Computed values

Q: What does PBE+U give for Ca₃NiTa₂O₉ (space group P-3m1, #164)?
A: The volume per atom is 13 Å^3/atom.

Task: estimate the GGA-PBE result for Tl4AgInH8 (space group Cmmm).
Answer: volume per atom 19 Å^3/atom

Task: estimate the GGA-PBEsol result for Ba2BiTaO6 (space group P4/mmm).
Answer: volume per atom 16 Å^3/atom

Task: estimate the GGA-PBEsol result for NaV₂O₄ (space group Fd-3m, #227).
Answer: volume per atom 11 Å^3/atom
When NaV2O4 (C2/c) is measured, the volume is 11.58 Å³/atom (293 K, diffraction).

Q: What does PET-OMat-S (machine-learned potential) give for ordered Al₀.₅In₀.₅GaS₃ (space group R3, #146)?
A: The volume per atom is 19 Å^3/atom.

Task: estimate the vdW-DF result for AgH (space group P6₃mc, #186).
Answer: volume per atom 12 Å^3/atom

Task: estimate the GGA-PBEsol result for Pb2ZnH6 (space group I4/mmm).
Answer: volume per atom 11 Å^3/atom

Task: estimate the GGA-PBEsol result for CrZrN₂Cl (space group F222, #22).
Answer: volume per atom 15 Å^3/atom